Computed values

crystal & symmetry & system & method & remark & result & measured \\
\hline
1T-NbTe$_2$ & - & - & rVV10 & - & density 6.898 g/cm³; mean distance to the nearest neighbour 2.841 Å; lattice constant a 3.739 Å; lattice constant c 6.922 Å; mean distance from the Nb site to its 6 nearest neighbours 2.841 Å & NbTe2 (P-3m1): a = 3.66 Å (nanostructure); NbTe2 (hexagonal): density = 7.62 g/cm³ \\
CsAlSe$_2$ & C2/c & - & DFT-r2SCAN & - & lowest optical phonon at the zone centre (negative if imaginary) 30.65 cm⁻¹; mean electronic relative permittivity 3.630; long-wavelength refractive index (mean over directions) 1.905 & - \\
WNi$_2$Al$_3$ & P4/mmm & - & HSE03+SOC & - & calculated band gap 0.00 eV & - \\
AlB2-type VB2 & P6/mmm & - & rMS-RPBEl & - & density of states within about 0.4 eV of the Fermi level 0.381 states/eV per atom & - \\
Ti$_4$C$_3$ & R3m & - & HSE12 & - & density of states within about 0.2 eV of the Fermi level 0.515 states/eV per atom & - \\
BaPdO3 & P63mc & - & DFT (LDA) & - & formation energy -1.77 eV per atom & - \\
MgTiF$_6$ & Fm$\bar{3}$m & - & SOGGA & - & bulk modulus 83 GPa & - \\
ordered GaSe$_{0.5}$S$_{0.5}$ & R3m & - & HSE06+D3(BJ) & - & calculated smallest direct gap 2.071 eV & - \\
TiNb3C2N2 & I4/mmm & - & PET-MAD-S 1.6 (machine-learned potential) & - & shear modulus (Hill average) 138.9 GPa; Young's modulus (Hill average) 354.1 GPa; elastic constant C11 560.7 GPa; elastic constant C12 104.8 GPa; elastic constant C13 113.5 GPa; elastic constant C33 566.8 GPa & - \\
Rb$_2$NaRhBr$_6$ & P$\bar{3}$m1 & - & DFT-PBEsol & - & mean electronic relative permittivity 3.413; long-wavelength refractive index (mean over directions) 1.847 & - \\
Zr$_2$TaNbGe$_2$ & Immm & biaxially strained by -1.5% in the (001) plane & DFT-PBEsol & - & volume 17.8 Å³ per atom & - \\
V$_8$Pt & I4/mmm & - & MACE-MPA-0 (machine-learned potential) & - & formation energy -0.18 eV per atom & - \\
Y$_4$PSbBi$_2$ & P2/m & - & DFT-r2SCAN & - & formation energy -1.35 eV per atom & - \\
ZrMo2O8 & P-3m1 & - & SCAN0 & - & calculated smallest direct gap 5.746 eV & - \\
Rb$_2$P$_3$N$_3$ & Fmmm & - & DFT-PBEsol & - & highest zone-centre vibration of the computed cell 1371 cm⁻¹ & - \\
Sc$_2$Au$_2$CuZnAl$_2$ & P$\bar{4}$m2 & - & r2SCAN+SOC & doubtful: it includes the strain energy of another functional's geometry & formation energy -0.62 eV per atom & - \\